DFT results

| Compound | Space group | System | Theory | Average volume per atom [Å³/atom] | measured |
|---|---|---|---|---|---|
| tetragonal TaCrO4 | I4_1md | - | r²SCAN | 11 | - |
| tetragonal Al7MgLa2 | P-4m2 | - | r²SCAN | 22 | - |
| rhombohedral NdOF | - | - | optB86b-vdW | 15 | volume = 14.74 Å³/atom (diffraction) |
| tetragonal Ga2Sc2Y2O | I4/mmm | - | r²SCAN | 20 | - |
| Mg32Nb15AsO72 | P3 | - | r²SCAN | 11 | - |
| triclinic WTi26Zr27C54 | P-1 | - | r²SCAN | 12 | - |
| AlAsO3 | R-3 | - | HSE06+D3 | 12 | - |
| monoclinic TlSr3N | C2/m | - | r²SCAN | 31 | - |
| orthorhombic Fe3B | Pnma | - | r²SCAN | 10 | - |
| MnFeAl2 | P4/mmm | no spin | r²SCAN | 12 | - |
| Pr2Rh3Ge | R-3m | - | r²SCAN | 19 | - |
| SrGa2Sb2O7 | R32 | - | r2SCAN+rVV10 | 17 | - |
| triclinic Cd3K2Cs2O5 | P-1 | - | r²SCAN | 20 | - |
| orthorhombic K2GeAs2 | Ibam | - | r²SCAN | 31 | volume = 30.58 Å³/atom (diffraction) |
| AgCu16Hg8Si7Te24S8 | Cm | - | r2SCAN+rVV10 | 25 | - |
| Ni13Al4Sb2Si2O28 | C2/m | - | r2SCAN+U | 11 | - |
| K3VO4 | I-42m | - | r²SCAN | 20 | volume = 17.82 Å³/atom (diffraction) |
| trigonal In2NbTi3N2 | P3m1 | - | r²SCAN | 15 | - |
| hexagonal AlHf4C3 | P6_3/mmc | - | r²SCAN | 15 | - |
| SmMnSbO | P4/nmm | - | r²SCAN | 20 | - |
| cubic InAgCuTm | F-43m | - | r²SCAN | 19 | - |
| orthorhombic AlSr3As3 | Cmce | - | r2SCAN+rVV10 | 28 | volume = 28.48 Å³/atom (200 K, diffraction) |
| AuIn31Sn16S16 | P1 | - | r2SCAN+rVV10 | 30 | - |
| orthorhombic PdLaCa | Cmcm | - | r2SCAN+rVV10 | 31 | - |